Calculated properties

- Pd5Ag7 (C2/m), (100) surface, 12.9 Å film: optPBE-vdW electron work function 5.1 eV
- Al1 Mo1 N2(11-20) surface (P3m1), 9.0 Å thick layer: DFT-PBEsol near-Fermi-level density of states (DOS, window half-width ≈ 0.2 eV) 0.296 states/eV per atom
- UNi2In (Fm-3m), (110) surface, 9.0 Å film: DFT (LDA) near-Fermi-level density of states (DOS, window half-width ≈ 0.2 eV) 1.946 states/eV per atom, spin polarization around the Fermi energy 53.90 %, largest atomic spin magnetic moment 1.768 μ_B
- La1 Se1 Sn1(100) surface (I4/mmm), 4.2 Å thick layer: r²SCAN+SOC (remark: doubtful: it includes the strain energy of another functional's geometry) surface energy 0.7 J/m^2
- Ba3 Mn1 O9 Sb2 (P-3m1), molybdenum substituting for antimony (MoSb), 1 in every 4 substituted: DFT-r2SCAN energy of substitution -1.8 eV
- C14 YRu₂: r²SCAN+SOC (remark: doubtful: it includes the strain energy of another functional's geometry) ΔH_f -0.3 eV per atom
- Al3 Ca3 Ge2 Zn1 (P-62m): DFT-PBEsol compression modulus 61 GPa
- α-copper(II) orthovanadate (P-1), rhenium substituting for vanadium (Re_V), 1 in every 4 substituted: HISS (remark: doubtful) calculated max. energy gap near E_F 0.849 eV; vs experimental value: undoped Cu3V2O8 (P-1): band gap = 2.18 eV (powder, diffuse reflectance)
- Cu1 Ni1 Ru2 (P4/mmm): DFT (LDA) (remark: doubtful: it includes the strain energy of another functional's geometry) ΔH_f 0.3 eV per atom
- C3 Hf1 Si2 (Imm2): DFT-HSE06 a-axis length 3.206 angstrom, unit-cell edge length b 9.866 angstrom, c 4.552 angstrom, density 6.243 g cm⁻³, mean nearest-neighbour (NN) spacing 1.926 angstrom, closest atom–atom distance 1.880 angstrom
- BaTa2O6 (P-31m): MACE-MPA-0+D3(BJ) (machine-learned potential) (remark: without LO-TO splitting) highest-frequency Γ mode without LO–TO splitting 749 cm^-1
- β1-potassium hexafluorouranate(IV): DFT-HSE06 calculated energy separation between the highest filled and lowest empty states 3.535 eV, largest atomic spin magnetic moment 1.966 μ_B
- Co1 Mo2 Ni1(100) surface (I4/mmm), 3.7 Å thick layer: DFT-r2SCAN electron work function 4.4 eV
- Al2 Fe3 Si3 (P-1): PBEsol+DMFT largest lasting magnetic moment of any d shell in the paramagnetic regime 0.057 μ_B, largest unscreened (instantaneous) d-shell local moment 1.590 μ_B
- SrGa2Al (Pnma), Si substituting for Al, 1 in 8: DFT-HSE06 near-Fermi-level density of states (DOS, window half-width ≈ 0.4 eV) 0.223 states/eV per atom
- L12 TiIr3 (Pm-3m), Pt substituting for Ti, 1 in 8: DFT-HSE06 near-Fermi-level density of states (DOS, window half-width ≈ 0.4 eV) 0.522 states/eV per atom
- Mg3Zn5S8 (P3m1), neutral S interstitial, 48-atom cell, from the pure elements: DFT-PBEsol ΔE_f 1.5 eV
- CsIBr2 (R-3m): DFT-r2SCAN calculated band gap 2.2 eV
- Al2 Au2 Zn1(010) surface (Pmmn), 10.8 Å thick layer: DFT-r2SCAN electron work function 4.6 eV
- Fe1 Sc2 Si2(010) surface (C2/m), 7.9 Å thick layer: DFT-PBEsol calculated band gap 0.0 eV
- As3 P2 Sb1 Sc3 Y3 (Cm): DFT-r2SCAN average bond length from Sc to its 6 closest atoms 2.813 angstrom, average bond length from Y to its 6 closest atoms 2.871 angstrom
- C1 In1 Nb1 V1 (P-3m1): DFT-HSE06 near-Fermi-level density of states (DOS, window half-width ≈ 0.4 eV) 0.406 states/eV per atom
- Cr1 N5 Nb4(001) surface (I4/m), 4.3 Å thick layer: DFT-HSE06 electron work function 2.7 eV
- Ba1 Na1 O12 Sr3 Ta3 (R-3m): B3PW91 calculated band gap 4.9 eV
- MgHf3N (Cmcm): DFT-PBEsol (remark: without LO-TO splitting) highest-frequency Γ mode without LO–TO splitting 579 cm^-1
- Co7 Ni5 Pd2 (P3m1), aluminum substituting for cobalt (AlCo) (site 6 of 7), doped with 14.3% aluminum: DFT-r2SCAN near-Fermi-level density of states (DOS, window half-width ≈ 0.4 eV) 1.020 states/eV per atom, spin polarization around the Fermi energy -69.06 %, net magnetic moment of the simulation cell (spin only) 14.29 μ_B, largest atomic spin magnetic moment 1.894 μ_B
- Hf1 N6 Nb4 Ta1 (P-6m2), carbon substituting for nitrogen (CN) (next to 3 Nb and 3 Ta), 1 in every 24 substituted: DFT-r2SCAN a-axis length 2.995 angstrom, c 16.69 angstrom, avg. dopant–NN distance (6 neighbors) 2.205 angstrom, lattice volume change on a per-atom basis 0.160 %
- Al5 Nb1 Ru6(001) surface (Immm), 12.7 Å thick layer: r²SCAN+SOC (remark: doubtful: it includes the strain energy of another functional's geometry) surface energy 2.4 J/m^2
- Ag1 Cu1 Ge1 Hg1 Te4 (I-4), indium substituting for germanium (InGe), 1 in every 4 substituted: DFT-r2SCAN energy of substitution -0.8 eV
- Sc3Se2S (Immm), (100) surface, 3.7 Å film: DFT (LDA) (remark: doubtful: it includes the strain energy of another functional's geometry) surface energy 1.1 J/m^2
- Ti3SiO8 (P2/m), Bi substituting for Si, 1 in 4: DFT-PBEsol energy of substitution 5.9 eV
- Ag1 Au1 Cs2 P2 Rb2 (C2): DFT-HSE06 compression modulus 19 GPa